The (210) surface plane of rocksalt strontium telluride (a half layer of SrTe termination above SrTe, from the bulk band edges) was studied in hybrid DFT (HSE06), where its electron affinity χ equals 2.48 eV. In the lab, SrTe (Fm-3m) shows an electron affinity of 2.4 eV (temperature dependence of conductivity and thermionic emission).

The (010) surface of Na2RuO3 in C2/c (ending in half a plane of Na2Ru2 over 2 O, from the bulk band edges) was studied in DFT (r2SCAN), where its electron affinity χ equals 2.78 eV.